formula, space group, system, functional, remark, result, lab value
marcasite-type RuSb2, "Pnnm, #58", "(100) facet, 15.0 Å thick film", HSEsol, "doubtful: the step to a band edge, which was taken from another method's bands, may not hold here", calculated band gap 0.0 eV, bulk RuSb2 (Pnnm): band gap 0.33 eV (electrical transport)
Al3Zr4, "Cmmm, #65", "Zr_Al^0, aluminum-rich, 28 atoms/cell", PET-OMAD-S (machine-learned potential), -, formation energy E_f 2.6 eV, -
hcp Mg, P63/mmc, "(10-10) surface, 22.0 Å film", LDA (VWN), -, DOS within ~0.2 eV of EF 0.484 states/eV per atom, -
Br6CsK2Rb3, "Cmmm, #65", -, DFT-PBE, -, isotropic aggregate VS 1.309 km s⁻¹; Debye temperature (elastic) 131.1 K, -
chalcopyrite As2MgSn, "I-42d, #122", "V_As^0, 32-atom simulation cell", DFT-r2SCAN, doubtful, total spin magnetic moment of the cell 0.997 μ_B, -
Bi2Sb4Se2Te7, "Cm, #8", -, SevenNet-0+D3(BJ) (machine-learned potential), -, VRH shear modulus G 12.53 GPa; Young's modulus (Voigt–Reuss–Hill average) 34.28 GPa, -
O2Zr, -, "(010) film, roughly 8 angstroms thick", DFT-r2SCAN, -, VBM depth below vacuum 3.8 eV, -
C54 Si2Ti, -, "(100) facet, 4.8 Å thick film", DFT-PBEsol, -, average nearest-neighbor distance 2.454 Å; slab thickness between the outermost nuclei 3.454 Å; closest atom–atom distance 2.432 Å, -
AlSb, "F-43m, #216", "Al_Sb^0, 32-atom simulation cell", DFT-PBE, -, calculated width of the largest electronic gap close to EF 0.921 eV; calculated HOMO-LUMO gap 0.000 eV, undoped AlSb (F-43m): band gap 1.6 eV
Fe2PdPt, "Pmmm, #47", "(110) facet, 4.3 Å thick film", revPBE, doubtful: it includes the strain energy of another functional's geometry, γ_surf 1.4 J/m2, -
Ag2InSn, "P4/mmm, #123", -, DFT (LDA), doubtful, DOS within ~0.4 eV of EF 0.329 states/eV per atom, -
BiHfPd, "I4mm, #107", "(110) facet, 14.3 Å thick film", DFT-PBEsol, -, work function 4.0 eV, -
ordered KI0.75Cl0.25, "Im-3m, #229", -, DFT-PBEsol, -, ω_max(Γ) of the simulation cell 116.0 cm^-1; ν_VRH 0.284; vL (polycrystal) 2.793 km s⁻¹; isotropic aggregate VS 1.533 km s⁻¹; Debye temperature (elastic) 155.0 K, -
MoNbW, "P3m1, #156", "Ti_Nb, substitution level 1/9", DFT-r2SCAN, -, a-axis length 4.514 Å; c-axis lattice parameter 2.773 Å; mean dopant–neighbour distance over the 8 closest atoms 2.771 Å; volumetric strain based on volume per atom -0.489 %, -
ordered Ge0.25Si0.75O2, "C2, #5", -, DFT-PBE, -, a-axis length 7.206 Å; unit-cell parameter b 7.203 Å; c-axis lattice parameter 7.106 Å, -
OPb, "Pmn2_1, #31", "sheet, 1L nanosheet", DFT (LDA), doubtful, cleaving energy 0.3 J/m2, -